First-principles data

formula & space group & system & theory & atomic volume [Å3/atom] & observed \\
\hline
CoNi4Si10 & C2/m & +3% uniaxial strain along [010] & MACE-MPA-0 (machine-learned potential) & 13 & - \\
MgGeO$_{3}$ & R32 & - & DFT-PBEsol & 10 & MgGeO3 (C2/c): volume 10.88 Å³/atom (293 K, diffraction) \\
SnZrGe$_{2}$Si$_{2}$N$_{8}$ & Pm & +1.5% equibiaxial strain in (010) & PET-OMAD-S (machine-learned potential) & 13 & - \\
AuSbS2 & C2/m & at 1.5 GPa & PET-MAD-S 1.6 (machine-learned potential) & 21 & - \\
In$_{2}$GaAs$_{3}$ & Cm & ordered, space group Cm & PBEsol+D3(BJ) & 26 & - \\
WMoN2 & Pmm2 & - & AM05 & 10 & - \\
TaWTe$_{4}$ & P$\bar{6}$m2 & - & rev-vdW-DF2 & 26 & - \\
ordered Sn$_{0.5}$Si$_{0.5}$O$_{2}$ & Pc & +2% equibiaxial strain in (001) & MACE-MPA-0 (machine-learned potential) & 17 & - \\